DFT results

Li2TaNbO6 [#148] by DFT (PBE) → direction-averaged hole mass mh (harmonic mean) 1.832 mₑ, Voigt–Reuss–Hill shear modulus 98.51 GPa, Young's modulus E in the Hill approximation 240.4 GPa, elastic tensor component C11 264.5 GPa, elastic tensor component C12 50.39 GPa, elastic tensor component C13 97.88 GPa
Cu2SnMoS6 [#146], neutral Mo-on-Cu antisite (3-fold site), 30-atom cell by RPBE → near-Fermi-level density of states (DOS, window half-width ≈ 0.4 eV) 0.439 states/eV per atom
fcc technetium, (001) facet, 7.7 Å film by DFT (PBE) → near-Fermi-level density of states (DOS, window half-width ≈ 0.2 eV) 1.280 states/eV per atom
B20 rhodium monogermanide [#198] by MACE-MPA-0 (machine-learned potential) → atomic volume 15 Å3/atom; vs measured: RhGe (Pnma): volume 15.01 Å³/atom (diffraction)
ZrGeSi4N8 [#6] by DFT (r2SCAN) → average electron effective mass 0.76 mₑ
Ta3NbN4Br4 [#156] by SCAN (remark: doubtful: it includes the strain energy of another functional's geometry) → mixing energy relative to NbNBr and TaNBr in the P3m1 structure 34.02 meV/atom
SnSi3Ge4 [#38], Sn-site Ga, under -2% of biaxial strain in the (001) plane, 1 in 4 by DFT (PBE) → substitution energy -0.3 eV
CuSn4 [#68] by DFT (r2SCAN) → near-Fermi-level density of states (DOS, window half-width ≈ 0.4 eV) 0.408 states/eV per atom